DFT results

formula, space group, case, expt., functional, result
tetragonal AgGaS2, -, -, highest zone-centre phonon 368.3 cm⁻¹ (E(TO) mode), "a learned potential, harmonic, on a structure that the potential relaxed and DFT didn't", "lowest Γ-point optical phonon frequency from a machine-learned potential (negative if imaginary) 34 1/cm; ML-potential frequency of the top Gamma-point phonon excluding the LO shift 375 1/cm; lowest phonon frequency at cell-doubling wavevectors from a machine-learning potential (negative if imaginary) 33 1/cm; largest imaginary phonon frequency from a machine-learning potential (given as negative, 0 if none) 0 1/cm; upper limit of the phonon spectrum predicted by an ML potential 411 1/cm; ⟨ω_ph⟩ (ML potential) 203 1/cm"
CrNiRh, "Pmma, #51", -, -, "PET-OMat, harmonic, on a structure that the potential relaxed and DFT didn't", "lowest Γ-point optical phonon frequency from a machine-learned potential (negative if imaginary) 100 1/cm; ML-potential frequency of the top Gamma-point phonon excluding the LO shift 256 1/cm; lowest phonon frequency at cell-doubling wavevectors from a machine-learning potential (negative if imaginary) 54 1/cm; largest imaginary phonon frequency from a machine-learning potential (given as negative, 0 if none) 0 1/cm; upper limit of the phonon spectrum predicted by an ML potential 287 1/cm; ⟨ω_ph⟩ (ML potential) 178 1/cm"
CsSeO3, "P21/m, #11", -, -, "a learned potential, harmonic, on a structure that the potential relaxed and DFT didn't", "lowest Γ-point optical phonon frequency from a machine-learned potential (negative if imaginary) -46 1/cm; ML-potential frequency of the top Gamma-point phonon excluding the LO shift 940 1/cm; lowest phonon frequency at cell-doubling wavevectors from a machine-learning potential (negative if imaginary) -55 1/cm; largest imaginary phonon frequency from a machine-learning potential (given as negative, 0 if none) -55 1/cm; upper limit of the phonon spectrum predicted by an ML potential 964 1/cm"
KAlS2, "I-42d, #122", -, -, "PET-MAD, harmonic, on a structure that the potential relaxed and DFT didn't", "lowest Γ-point optical phonon frequency from a machine-learned potential (negative if imaginary) 73 1/cm; ML-potential frequency of the top Gamma-point phonon excluding the LO shift 460 1/cm; lowest phonon frequency at cell-doubling wavevectors from a machine-learning potential (negative if imaginary) -40 1/cm; largest imaginary phonon frequency from a machine-learning potential (given as negative, 0 if none) -40 1/cm; upper limit of the phonon spectrum predicted by an ML potential 529 1/cm"
K4Li2Hg2S5, "Imm2, #44", -, -, "a learned potential, harmonic, on a structure that the potential relaxed and DFT didn't", "lowest Γ-point optical phonon frequency from a machine-learned potential (negative if imaginary) -15 1/cm; ML-potential frequency of the top Gamma-point phonon excluding the LO shift 429 1/cm; lowest phonon frequency at cell-doubling wavevectors from a machine-learning potential (negative if imaginary) -21 1/cm; largest imaginary phonon frequency from a machine-learning potential (given as negative, 0 if none) -21 1/cm; upper limit of the phonon spectrum predicted by an ML potential 439 1/cm"
Li2SiN2, "I-42d, #122", -, -, "a learned potential, harmonic, on a structure that the potential relaxed and DFT didn't", "lowest Γ-point optical phonon frequency from a machine-learned potential (negative if imaginary) 210 1/cm; ML-potential frequency of the top Gamma-point phonon excluding the LO shift 950 1/cm; lowest phonon frequency at cell-doubling wavevectors from a machine-learning potential (negative if imaginary) 122 1/cm; largest imaginary phonon frequency from a machine-learning potential (given as negative, 0 if none) 0 1/cm; upper limit of the phonon spectrum predicted by an ML potential 1057 1/cm; ⟨ω_ph⟩ (ML potential) 516 1/cm"
Li2ZnIn2S5, "P-1, #2", element: Zn, -, "PET-MAD, harmonic (on a structure that the potential relaxed and DFT didn't)", "lowest Γ-point optical phonon frequency from a machine-learned potential (negative if imaginary) 52 1/cm; ML-potential frequency of the top Gamma-point phonon excluding the LO shift 301 1/cm; lowest phonon frequency at cell-doubling wavevectors from a machine-learning potential (negative if imaginary) 21 1/cm; largest imaginary phonon frequency from a machine-learning potential (given as negative, 0 if none) 0 1/cm; upper limit of the phonon spectrum predicted by an ML potential 341 1/cm; ⟨ω_ph⟩ (ML potential) 179 1/cm"
Na2NiO2, "Cmc21, #36", -, -, "PET-OMat, harmonic (on a structure that the potential relaxed and DFT didn't)", "lowest Γ-point optical phonon frequency from a machine-learned potential (negative if imaginary) -24 1/cm; ML-potential frequency of the top Gamma-point phonon excluding the LO shift 569 1/cm; lowest phonon frequency at cell-doubling wavevectors from a machine-learning potential (negative if imaginary) -17 1/cm; largest imaginary phonon frequency from a machine-learning potential (given as negative, 0 if none) -24 1/cm; upper limit of the phonon spectrum predicted by an ML potential 633 1/cm"
MnMo2O7, "R-3, #148", -, -, "PET-OMat, harmonic (on a structure that the potential relaxed and DFT didn't)", "lowest Γ-point optical phonon frequency from a machine-learned potential (negative if imaginary) 52 1/cm; ML-potential frequency of the top Gamma-point phonon excluding the LO shift 896 1/cm; lowest phonon frequency at cell-doubling wavevectors from a machine-learning potential (negative if imaginary) 20 1/cm; largest imaginary phonon frequency from a machine-learning potential (given as negative, 0 if none) 0 1/cm; upper limit of the phonon spectrum predicted by an ML potential 929 1/cm; ⟨ω_ph⟩ (ML potential) 346 1/cm"
LiAgF3, "Pca21, #29", -, -, "PET-OMat, harmonic, on a structure that the potential relaxed and DFT didn't", "lowest Γ-point optical phonon frequency from a machine-learned potential (negative if imaginary) 34 1/cm; ML-potential frequency of the top Gamma-point phonon excluding the LO shift 513 1/cm; lowest phonon frequency at cell-doubling wavevectors from a machine-learning potential (negative if imaginary) 14 1/cm; largest imaginary phonon frequency from a machine-learning potential (given as negative, 0 if none) 0 1/cm; upper limit of the phonon spectrum predicted by an ML potential 515 1/cm; ⟨ω_ph⟩ (ML potential) 235 1/cm"
Mn5Ni6P6, I4/mmm, -, -, "PET-OMat, harmonic (on a structure that the potential relaxed and DFT didn't)", "lowest Γ-point optical phonon frequency from a machine-learned potential (negative if imaginary) 19 1/cm; ML-potential frequency of the top Gamma-point phonon excluding the LO shift 512 1/cm; lowest phonon frequency at cell-doubling wavevectors from a machine-learning potential (negative if imaginary) -21 1/cm; largest imaginary phonon frequency from a machine-learning potential (given as negative, 0 if none) -21 1/cm; upper limit of the phonon spectrum predicted by an ML potential 514 1/cm"
K4Mn3F11, "P4mm, #99", -, -, "a learned potential, harmonic, on a structure that the potential relaxed and DFT didn't", "lowest Γ-point optical phonon frequency from a machine-learned potential (negative if imaginary) -44 1/cm; ML-potential frequency of the top Gamma-point phonon excluding the LO shift 599 1/cm; lowest phonon frequency at cell-doubling wavevectors from a machine-learning potential (negative if imaginary) -43 1/cm; largest imaginary phonon frequency from a machine-learning potential (given as negative, 0 if none) -44 1/cm; upper limit of the phonon spectrum predicted by an ML potential 640 1/cm"
Na4CoO4, "P-421c, #114", -, -, "a learned potential, harmonic, on a structure that the potential relaxed and DFT didn't", "lowest Γ-point optical phonon frequency from a machine-learned potential (negative if imaginary) 88 1/cm; ML-potential frequency of the top Gamma-point phonon excluding the LO shift 659 1/cm; lowest phonon frequency at cell-doubling wavevectors from a machine-learning potential (negative if imaginary) 19 1/cm; largest imaginary phonon frequency from a machine-learning potential (given as negative, 0 if none) 0 1/cm; upper limit of the phonon spectrum predicted by an ML potential 661 1/cm; ⟨ω_ph⟩ (ML potential) 288 1/cm"
ordered K0.2Li0.8Br, "P21, #4", -, -, "a learned potential, harmonic, on a structure that the potential relaxed and DFT didn't", "lowest Γ-point optical phonon frequency from a machine-learned potential (negative if imaginary) 28 1/cm; ML-potential frequency of the top Gamma-point phonon excluding the LO shift 391 1/cm; lowest phonon frequency at cell-doubling wavevectors from a machine-learning potential (negative if imaginary) -13 1/cm; largest imaginary phonon frequency from a machine-learning potential (given as negative, 0 if none) -13 1/cm; upper limit of the phonon spectrum predicted by an ML potential 402 1/cm"
BaTiSe3, P63/mmc, -, -, "a learned potential, harmonic, on a structure that the potential relaxed and DFT didn't", "lowest Γ-point optical phonon frequency from a machine-learned potential (negative if imaginary) -152 1/cm; ML-potential frequency of the top Gamma-point phonon excluding the LO shift 362 1/cm; lowest phonon frequency at cell-doubling wavevectors from a machine-learning potential (negative if imaginary) -152 1/cm; largest imaginary phonon frequency from a machine-learning potential (given as negative, 0 if none) -152 1/cm; upper limit of the phonon spectrum predicted by an ML potential 362 1/cm"
CsNi3F12, "P-3, #147", -, -, "PET-OMat, harmonic (on a structure that the potential relaxed and DFT didn't)", lowest Γ-point optical phonon frequency from a machine-learned potential (negative if imaginary) -22 1/cm; ML-potential frequency of the top Gamma-point phonon excluding the LO shift 587 1/cm; upper limit of the phonon spectrum predicted by an ML potential 593 1/cm
Zr2Cu, "I4/mcm, #140", -, -, "a learned potential, harmonic, on a structure that the potential relaxed and DFT didn't", "lowest Γ-point optical phonon frequency from a machine-learned potential (negative if imaginary) 89 1/cm; ML-potential frequency of the top Gamma-point phonon excluding the LO shift 240 1/cm; lowest phonon frequency at cell-doubling wavevectors from a machine-learning potential (negative if imaginary) 49 1/cm; largest imaginary phonon frequency from a machine-learning potential (given as negative, 0 if none) 0 1/cm; upper limit of the phonon spectrum predicted by an ML potential 240 1/cm; ⟨ω_ph⟩ (ML potential) 139 1/cm"
TaNF, "P63/mmc, #194", -, -, "PET-OMat, harmonic, on a structure that the potential relaxed and DFT didn't", "lowest Γ-point optical phonon frequency from a machine-learned potential (negative if imaginary) 53 1/cm; ML-potential frequency of the top Gamma-point phonon excluding the LO shift 618 1/cm; lowest phonon frequency at cell-doubling wavevectors from a machine-learning potential (negative if imaginary) -194 1/cm; largest imaginary phonon frequency from a machine-learning potential (given as negative, 0 if none) -194 1/cm; upper limit of the phonon spectrum predicted by an ML potential 635 1/cm"
Rh3Zn5, Pnma, -, -, "PET-MAD, harmonic, on a structure that the potential relaxed and DFT didn't", "lowest Γ-point optical phonon frequency from a machine-learned potential (negative if imaginary) 41 1/cm; ML-potential frequency of the top Gamma-point phonon excluding the LO shift 259 1/cm; lowest phonon frequency at cell-doubling wavevectors from a machine-learning potential (negative if imaginary) 22 1/cm; largest imaginary phonon frequency from a machine-learning potential (given as negative, 0 if none) 0 1/cm; upper limit of the phonon spectrum predicted by an ML potential 259 1/cm; ⟨ω_ph⟩ (ML potential) 159 1/cm"
chalcopyrite CdSnP2, I-42d, -, -, "PET-MAD, harmonic, on a structure that the potential relaxed and DFT didn't", "lowest Γ-point optical phonon frequency from a machine-learned potential (negative if imaginary) 59 1/cm; ML-potential frequency of the top Gamma-point phonon excluding the LO shift 333 1/cm; lowest phonon frequency at cell-doubling wavevectors from a machine-learning potential (negative if imaginary) 47 1/cm; largest imaginary phonon frequency from a machine-learning potential (given as negative, 0 if none) 0 1/cm; upper limit of the phonon spectrum predicted by an ML potential 341 1/cm; ⟨ω_ph⟩ (ML potential) 193 1/cm"
MgV2O4, "I-4, #82", -, -, "PET-OMat, harmonic (on a structure that the potential relaxed and DFT didn't)", "lowest Γ-point optical phonon frequency from a machine-learned potential (negative if imaginary) 194 1/cm; ML-potential frequency of the top Gamma-point phonon excluding the LO shift 593 1/cm; lowest phonon frequency at cell-doubling wavevectors from a machine-learning potential (negative if imaginary) 48 1/cm; largest imaginary phonon frequency from a machine-learning potential (given as negative, 0 if none) 0 1/cm; upper limit of the phonon spectrum predicted by an ML potential 647 1/cm; ⟨ω_ph⟩ (ML potential) 351 1/cm"
As5S6Cl7, "P1, #1", -, -, "PET-MAD, harmonic (on a structure that the potential relaxed and DFT didn't)", "lowest Γ-point optical phonon frequency from a machine-learned potential (negative if imaginary) 13 1/cm; ML-potential frequency of the top Gamma-point phonon excluding the LO shift 467 1/cm; lowest phonon frequency at cell-doubling wavevectors from a machine-learning potential (negative if imaginary) -14 1/cm; largest imaginary phonon frequency from a machine-learning potential (given as negative, 0 if none) -14 1/cm; upper limit of the phonon spectrum predicted by an ML potential 478 1/cm"
Ba2BeH6, "C2, #5", -, -, "PET-MAD, harmonic (on a structure that the potential relaxed and DFT didn't)", "lowest Γ-point optical phonon frequency from a machine-learned potential (negative if imaginary) -17 1/cm; ML-potential frequency of the top Gamma-point phonon excluding the LO shift 1785 1/cm; lowest phonon frequency at cell-doubling wavevectors from a machine-learning potential (negative if imaginary) -104 1/cm; largest imaginary phonon frequency from a machine-learning potential (given as negative, 0 if none) -104 1/cm; upper limit of the phonon spectrum predicted by an ML potential 1829 1/cm"
Li17Sr2, "R-3m, #166", element: Sr, -, "a learned potential, harmonic, on a structure that the potential relaxed and DFT didn't", "lowest Γ-point optical phonon frequency from a machine-learned potential (negative if imaginary) 61 1/cm; ML-potential frequency of the top Gamma-point phonon excluding the LO shift 350 1/cm; lowest phonon frequency at cell-doubling wavevectors from a machine-learning potential (negative if imaginary) 48 1/cm; largest imaginary phonon frequency from a machine-learning potential (given as negative, 0 if none) 0 1/cm; upper limit of the phonon spectrum predicted by an ML potential 358 1/cm; ⟨ω_ph⟩ (ML potential) 200 1/cm"
Zr5Sb4, "P63/mcm, #193", -, -, "PET-MAD, harmonic (on a structure that the potential relaxed and DFT didn't)", "lowest Γ-point optical phonon frequency from a machine-learned potential (negative if imaginary) 61 1/cm; ML-potential frequency of the top Gamma-point phonon excluding the LO shift 246 1/cm; lowest phonon frequency at cell-doubling wavevectors from a machine-learning potential (negative if imaginary) 44 1/cm; largest imaginary phonon frequency from a machine-learning potential (given as negative, 0 if none) 0 1/cm; upper limit of the phonon spectrum predicted by an ML potential 246 1/cm; ⟨ω_ph⟩ (ML potential) 133 1/cm"
ReO2Cl2, "C2/m, #12", -, -, "a learned potential, harmonic, on a structure that the potential relaxed and DFT didn't", "lowest Γ-point optical phonon frequency from a machine-learned potential (negative if imaginary) 49 1/cm; ML-potential frequency of the top Gamma-point phonon excluding the LO shift 1027 1/cm; lowest phonon frequency at cell-doubling wavevectors from a machine-learning potential (negative if imaginary) 24 1/cm; largest imaginary phonon frequency from a machine-learning potential (given as negative, 0 if none) 0 1/cm; upper limit of the phonon spectrum predicted by an ML potential 1034 1/cm; ⟨ω_ph⟩ (ML potential) 305 1/cm"
RbYS2, R3m, -, -, "a learned potential, harmonic, on a structure that the potential relaxed and DFT didn't", "lowest Γ-point optical phonon frequency from a machine-learned potential (negative if imaginary) 77 1/cm; ML-potential frequency of the top Gamma-point phonon excluding the LO shift 281 1/cm; lowest phonon frequency at cell-doubling wavevectors from a machine-learning potential (negative if imaginary) 43 1/cm; largest imaginary phonon frequency from a machine-learning potential (given as negative, 0 if none) 0 1/cm; upper limit of the phonon spectrum predicted by an ML potential 329 1/cm; ⟨ω_ph⟩ (ML potential) 171 1/cm"
KBSe3, Cc, -, -, "PET-MAD, harmonic (on a structure that the potential relaxed and DFT didn't)", "lowest Γ-point optical phonon frequency from a machine-learned potential (negative if imaginary) 28 1/cm; ML-potential frequency of the top Gamma-point phonon excluding the LO shift 661 1/cm; lowest phonon frequency at cell-doubling wavevectors from a machine-learning potential (negative if imaginary) 3 1/cm; largest imaginary phonon frequency from a machine-learning potential (given as negative, 0 if none) 0 1/cm; upper limit of the phonon spectrum predicted by an ML potential 661 1/cm; ⟨ω_ph⟩ (ML potential) 216 1/cm"
Na2PdO2, "Cmc21, #36", -, -, "PET-MAD, harmonic (on a structure that the potential relaxed and DFT didn't)", "lowest Γ-point optical phonon frequency from a machine-learned potential (negative if imaginary) -23 1/cm; ML-potential frequency of the top Gamma-point phonon excluding the LO shift 555 1/cm; lowest phonon frequency at cell-doubling wavevectors from a machine-learning potential (negative if imaginary) -17 1/cm; largest imaginary phonon frequency from a machine-learning potential (given as negative, 0 if none) -23 1/cm; upper limit of the phonon spectrum predicted by an ML potential 599 1/cm"
LiTlMoO4, Cm, -, -, "PET-MAD, harmonic (on a structure that the potential relaxed and DFT didn't)", lowest Γ-point optical phonon frequency from a machine-learned potential (negative if imaginary) 44 1/cm; ML-potential frequency of the top Gamma-point phonon excluding the LO shift 890 1/cm; lowest phonon frequency at cell-doubling wavevectors from a machine-learning potential (negative if imaginary) 19 1/cm; upper limit of the phonon spectrum predicted by an ML potential 901 1/cm
Ca2Ni5Ga, P-3m1, element: Ni, -, "PET-OMat, harmonic (on a structure that the potential relaxed and DFT didn't)", "lowest Γ-point optical phonon frequency from a machine-learned potential (negative if imaginary) 44 1/cm; ML-potential frequency of the top Gamma-point phonon excluding the LO shift 283 1/cm; lowest phonon frequency at cell-doubling wavevectors from a machine-learning potential (negative if imaginary) 29 1/cm; largest imaginary phonon frequency from a machine-learning potential (given as negative, 0 if none) 0 1/cm; upper limit of the phonon spectrum predicted by an ML potential 312 1/cm; ⟨ω_ph⟩ (ML potential) 169 1/cm"
NaCrVF6, "R3, #146", -, -, "PET-OMat, harmonic (on a structure that the potential relaxed and DFT didn't)", "lowest Γ-point optical phonon frequency from a machine-learned potential (negative if imaginary) -79 1/cm; ML-potential frequency of the top Gamma-point phonon excluding the LO shift 568 1/cm; lowest phonon frequency at cell-doubling wavevectors from a machine-learning potential (negative if imaginary) -81 1/cm; largest imaginary phonon frequency from a machine-learning potential (given as negative, 0 if none) -81 1/cm; upper limit of the phonon spectrum predicted by an ML potential 584 1/cm"